{"compound": "trigonal Zn₂InSb₂", "space_group": "P3̄m1", "method": "DFT (LDA)", "remark": "doubtful: it includes the strain energy of another functional's geometry", "ΔH_f [eV/atom]": 0.04}
{"compound": "cubic MgYCu₂", "space_group": "Fm3̄m", "method": "PET-OMat-S (machine-learned potential)", "ΔH_f [eV/atom]": -0.20}
{"compound": "tetragonal ScRh₂CuB", "space_group": "P4/mmm", "method": "DFT-PBEsol", "ΔH_f [eV/atom]": -0.56}
{"compound": "monoclinic strontium mononitride", "space_group": "C2/m", "method": "DFT-r2SCAN", "ΔH_f [eV/atom]": -0.68}
{"compound": "rhombohedral W₃Zn₃O₈", "space_group": "R3̄m", "method": "DFT-r2SCAN", "ΔH_f [eV/atom]": -1.64}
{"compound": "triclinic Pb₃HgTe₄", "space_group": "P1", "method": "DFT-PBEsol", "ΔH_f [eV/atom]": -0.27}
{"compound": "trigonal RbCdBiBr₆", "space_group": "P312", "method": "DFT (LDA)", "remark": "doubtful: it relaxed to a cell whose proportions differ from the given one's by over 8%", "ΔH_f [eV/atom]": -1.28}
{"compound": "tetragonal Ni₆AlSe₂", "space_group": "I4mm", "method": "MS1", "remark": "doubtful: it includes the strain energy of another functional's geometry", "ΔH_f [eV/atom]": -0.32}
{"compound": "tetragonal lanthanum ferrite", "space_group": "P4mm", "method": "r2SCAN+rVV10", "ΔH_f [eV/atom]": -2.84, "observed": "LaFeO3 (Pnma): formation enthalpy = -1374 kJ/mol, or -2.848 eV/atom (298 K)"}
{"compound": "monoclinic Li₂CrCl₄", "space_group": "C2/m", "method": "DFT-PBEsol", "ΔH_f [eV/atom]": -1.46}
{"compound": "orthorhombic TaNiGe", "space_group": "Pnma", "method": "SevenNet-0 (machine-learned potential)", "ΔH_f [eV/atom]": -0.47}
{"compound": "orthorhombic InAl₄P₄N", "space_group": "Imm2", "method": "DFT-r2SCAN", "ΔH_f [eV/atom]": -0.62}
{"compound": "triclinic C₁₀Br₂₂", "space_group": "P1̄", "method": "SOGGA", "remark": "doubtful: it includes the strain energy of another functional's geometry", "ΔH_f [eV/atom]": 0.23}
{"compound": "cubic Au₂SnSb", "space_group": "Fd3̄m", "method": "DFT-PBEsol", "ΔH_f [eV/atom]": -0.10}
{"compound": "cubic NbCu₇", "space_group": "Fm3̄m", "method": "r2SCAN+rVV10", "ΔH_f [eV/atom]": 0.24}
{"compound": "orthorhombic TiWRu₃Al₃", "space_group": "Pmm2", "method": "DFT-PBEsol", "ΔH_f [eV/atom]": -0.28}